Computed values

With LAK, we obtain for L12 ScPt3 [Pm-3m, #221] a length of lattice vector a of 4.030 Å. Measurements on it find a = 3.958 Å (diffraction).

Calculations on rock-salt NaBr with HSEsol yield an isotropic modulus of rigidity of 12.8 GPa, an E (polycrystalline average) of 32.2 GPa, an effective isotropic Poisson ratio of 0.256, a stiffness matrix element C11 of 46.4 GPa, a stiffness matrix element C12 of 9.8 GPa and a stiffness matrix element C13 of 9.8 GPa. Measurements on it find a shear modulus of 11.58 GPa (NaCl structure, polycrystal, 298 K, Voigt-Reuss-Hill average of single-crystal constants, from single-crystal elastic constants), a Young's modulus of 29.26 GPa (NaCl structure, polycrystal, 298 K, Voigt-Reuss-Hill average of single-crystal constants, from single-crystal elastic constants), a Poisson's ratio of 0.264 (rock salt, 295 K, Hill average of single-crystal elastic constants, ultrasonic pulse), a C11 of 38.7 GPa (rock-salt, single crystal, 293 K) and a C12 of 10.01 GPa (cubic, single crystal, 300 K).